Within MS0, neutral V_Cl in Cl1 Gd1 H2 O2 (P2₁/m) (24-atom cell) is found to have a calculated widest gap near the Fermi level of 4.038 eV and a calculated gap between filled and empty levels of 0.293 eV.
Within hybrid DFT (HSE06), a (110)-oriented Al2 Nb1 Ni1 surface (P4/mmm) (4.0 Å film) (remark: doubtful) is found to have a density of states within about 0.2 eV of the Fermi level of 0.275 states/eV per atom.
Within DFT (r2SCAN), Ba2RhBiN (P4/mmm) is found to have a density of states within about 0.4 eV of the Fermi level of 0.402 states/eV per atom.
Neutral V_Ba in Al1 Ba1 Ge1 (P6̄m2) (24-atom cell, from the pure elements) was studied in DFT (LDA) (remark: doubtful: it includes the strain energy of another functional's geometry), where its formation energy equals 3.13 eV.
Within DFT (r2SCAN), As2 Ba3 O2 Se6 (P3̄m1) is found to have a shear modulus (Hill average) of 9.82 GPa, a Young's modulus (Hill average) of 26.44 GPa, an elastic constant C11 of 32.93 GPa, an elastic constant C12 of 23.45 GPa, an elastic constant C13 of 18.88 GPa and an elastic constant C33 of 82.08 GPa.
Within hybrid DFT (HSE06), As_N in In6 N1 P5 (P3m1) (1 in 4) is found to have a substitution energy of -2.41 eV.
Within hybrid DFT (HSE06), a vanadium dopant on a Ta site in O2 Ta1 (I4₁/a) (1 in 8) (remark: doubtful: the moment doesn't fit the electron count, so bands are partly filled on this k-mesh) is found to have a calculated widest gap near the Fermi level of 2.319 eV, a calculated gap between filled and empty levels of 0.000 eV, a net spin moment of the cell of 2.75 μB and a largest spin moment on one atom of 2.534 μB. Experimentally, O2 Ta1 (P42/mnm) has a band gap of 0.3 eV (film, spectroscopic ellipsometry).
Zn_Mg in Ba1 Ca2 Mg2 Sn2 (R3̄m) (1 in 8) was studied in PET-OMAD-S (machine-learned potential), where its substitution energy equals -0.09 eV.
The (001) surface of MoRh2 (Pnma) (16.4 Å film) was studied in BEEF-vdW, where its density of states within about 0.2 eV of the Fermi level equals 0.743 states/eV per atom.
The (10-10) surface of RbAgF2 (R-3m) (7.1 Å film) was studied in DFT (LDA) (remark: doubtful: it includes the strain energy of another functional's geometry), where its surface energy equals 0.17 J/m2.
a (110)-oriented Cl1 Li1 surface (F4̄3m) (7.7 Å film) was studied in DFT (r2SCAN), where its calculated smallest direct gap equals 6.655 eV. In experiments on bulk Cl1 Li1 (Fm-3m), the band gap is 9.4 eV.
Al2 Co2 Ni3 (C2/m) was studied in hybrid DFT (HSE06), where its density of states within about 0.2 eV of the Fermi level equals 0.280 states/eV per atom, its spin polarisation near the Fermi level equals -14.98 % and its largest spin moment on one atom equals 2.027 μB.